CdGe₂Cl₆ in C2/m / HSE / calculated minimum vertical band gap: 4.157 eV
TiSnS4 in P2221 / ωB97X / calculated minimum vertical band gap: 7.332 eV
Hf₄S₅Se₃ in Pm / HSE / calculated minimum vertical band gap: 1.535 eV
ZnHg₂Te₃ in I-4m2 / r²SCAN (remark: doubtful: the gap is so narrow that the bands may be crossed or inverted) / calculated minimum vertical band gap: 0.108 eV
HfPbO₄ in Pmmm, on the lattice of HfSnO4 / HSE / calculated minimum vertical band gap: 2.509 eV
ZnSc₂SnN₄ in I-4 / LDA / calculated minimum vertical band gap: 2.888 eV
InAl₅P₄As₂ in P3m1, on the lattice of InAl5P4Sb2 / PBEsol+D3(BJ) / calculated minimum vertical band gap: 0.783 eV
Ag₂CdPbS₂Se₂ in Fmm2, +3.6% shear strain between [100] and [010] / HSE12+SOC (remark: doubtful) / calculated minimum vertical band gap: 0.520 eV
GeSi3 in Pmma, +2% uniaxial strain along [100], other dimensions held / GFN1-xTB (tight binding) / calculated minimum vertical band gap: 0.281 eV
27R-silicon carbide, +3% uniaxial strain along [1-100], other dimensions held / vdW-DF-C09 / calculated minimum vertical band gap: 3.059 eV [observed: unstrained SiC (cubic, F-43m): smallest direct gap 6.0 eV (300 K)]
Li₂SrO₂ in P-3m1 / WC / calculated minimum vertical band gap: 4.381 eV
CaSiF₆ (calcium silicofluoride) in Fm-3m, on the lattice of CaTiF6 / vdW-DF-cx / calculated minimum vertical band gap: 6.807 eV
Cu₂CdTiS₂Se₂ in Fmm2 / GGA-PBEsol / calculated minimum vertical band gap: 0.684 eV
ScInN₂ in I4₁/amd / LDA / calculated minimum vertical band gap: 1.987 eV
Ga3Al3Sb5As in P3m1 / LDA (remark: doubtful: the gap is so narrow that the bands may be crossed or inverted) / calculated minimum vertical band gap: 0.068 eV
MgHg₂ZnS₄ in R3m / r²SCAN+D3(BJ)-ATM / calculated minimum vertical band gap: 0.995 eV
Sr₂GaPO₆ in I4/m, on the lattice of Sr2GaSbO6 / HSE / calculated minimum vertical band gap: 1.766 eV
MgZn₃Te₄ in R3m / B1WC / calculated minimum vertical band gap: 2.132 eV [observed: MgZn3Te4 (alloy, F-43m): band gap 2.4 eV (UV-vis-NIR transmittance)]
Mg₂Zn₄S₂TeSe₃ in C2 / MN12-SX / calculated minimum vertical band gap: 2.462 eV
BeZn₃S₃Te in P3m1 / LDA / calculated minimum vertical band gap: 0.244 eV
Cu2ZnSiSe4 in I-42m / GGA-PBEsol / calculated minimum vertical band gap: 0.382 eV [observed: Cu2ZnSiSe4 (wurtz-stannite, Pmn21): smallest direct gap 2.35 eV (300 K)]
Ca₂SSe in R-3m, +1.5% biaxial strain in the (0001) plane / r²SCANh / calculated minimum vertical band gap: 4.117 eV
InAl₂NP₂ in I-4m2, -4.5% uniaxial strain along [001] / TASK / calculated minimum vertical band gap: 1.521 eV
GaAl₂As₃ in I-4m2, +2% uniaxial strain along [001], other dimensions held / HSE / calculated minimum vertical band gap: 2.029 eV
Mg₂ZnO₃ in P4₂/mmc / GGA-PBEsol / calculated minimum vertical band gap: 2.052 eV
B1 zinc(II) oxide, -1% uniaxial strain along [111] / HSE / calculated minimum vertical band gap: 3.934 eV [observed: unstrained ZnO (P63mc): band gap 3.4 eV (0 K)]
Cd2AgGaTe4 in I-42m, on the lattice of Mg2AgGaTe4 / GGA-PBEsol / calculated minimum vertical band gap: 0.482 eV
LiLuSeTe in P3m1 / DD-PBE0 / calculated minimum vertical band gap: 3.640 eV
ZrO₂ (zirconium oxide) in Pca2₁, +1% biaxial strain in the (010) plane, other dimensions held / DSH / calculated minimum vertical band gap: 6.598 eV [observed: unstrained ZrO2 (monoclinic, P21/c): smallest direct gap 5.3 eV (electron energy loss spectroscopy)]
B₅P₃AsSb in R3m, +3.6% shear strain between [1-100] and [0001] / PBE0 / calculated minimum vertical band gap: 3.151 eV / energy relative to the unstrained structure: 6.714 meV/atom / stress in shear: 4.484 GPa
Ca₄H₆BrCl in C2/m, +1.5% biaxial strain in the (010) plane / DD-RSH-CAM / calculated minimum vertical band gap: 3.600 eV
Cs₂BaCaZnSe₄ in Cm, +3% biaxial strain in the (010) plane, other dimensions held / LDA / calculated minimum vertical band gap: 1.376 eV